Calculated properties

Zr2SiGe (space group Pmn21) (-2% biaxial strain in the (001) plane) was studied in PET-OMat-S (machine-learned potential), where its volume equals 18 Å³/atom.
PbSiC$_2$ (space group Pmm2, no. 25) was studied in rev-vdW-DF2, where its volume equals 16 Å³/atom.
In the lab, Al (Fm-3m) shows a volume of 16.41 Å³/atom (diffraction). Within optB88-vdW, hcp aluminium (space group P6$_3$/mmc, no. 194) is found to have a volume of 17 Å³/atom.
In$_3$NPAs (space group P3m1, no. 156) was studied in revPBE, where its volume equals 25 Å³/atom.
Within rigid-ion Morse (force field), Ti$_3$SrBa$_2$O$_9$ (space group P3m1, no. 156) ((001)-plane biaxial strain: +0.75%) (remark: doubtful) is found to have a volume of 13 Å³/atom.
Experimentally, Ga2O3 (C2/m) has a volume of 10.44 Å³/atom (273 K, diffraction). Within DFT (LDA), α-gallia is found to have a volume of 9 Å³/atom.
PbGeSi4N8 (space group I-4) was studied in GFN1-xTB (tight binding), where its volume equals 12 Å³/atom.
ordered InP$_{0.375}$As$_{0.625}$ (space group Amm2, no. 38) was studied in GFN1-xTB (tight binding), where its volume equals 27 Å³/atom.
AlMn$_6$Ge (space group P4/mmm, no. 123) was studied in DFT-PBE (remark: not the ground state), where its volume equals 12 Å³/atom.
In the lab, Ni3Fe (Pm-3m) shows a volume of 11.14 Å³/atom (diffraction). Ni3Fe (space group P2/m) was studied in EAM (force field), where its volume equals 11 Å³/atom.
Al$_3$Ga$_2$ScN$_6$ (space group P3m1, no. 156) was studied in DFT-PBE, where its volume equals 12 Å³/atom.
Experimentally, AlTaO4 (C2/m) has a volume of 11.73 Å³/atom (diffraction). aluminum orthotantalate (space group Cm, no. 8) (ordered, space group Cm, 50% unlike pairs) was studied in DFT-PBE, where its volume equals 13 Å³/atom.
Co$_4$Nb$_2$TaTi (space group Amm2, no. 38) (uniaxial strain ε = -0.8% along [001]) was studied in PET-MAD-S 1.6 (machine-learned potential), where its volume equals 14 Å³/atom.
Within DFT-PBEsol, GeZrN2 (space group P-6m2) is found to have a volume of 12 Å³/atom.
Within DFT (LDA), ordered MoSe$_{0.5}$Te$_{1.5}$ (space group P3m1, no. 156) (uniaxial strain ε = +0.5% along [11$\bar{2}$0]) is found to have a volume of 23 Å³/atom.
Cs$_2$PNO$_6$ (space group Pm, no. 6) ((100)-plane biaxial strain: -1%) was studied in PET-MAD-S 1.6 (machine-learned potential) (remark: doubtful: it relaxed to a cell whose proportions differ from the given one's by over 8%), where its volume equals 21 Å³/atom.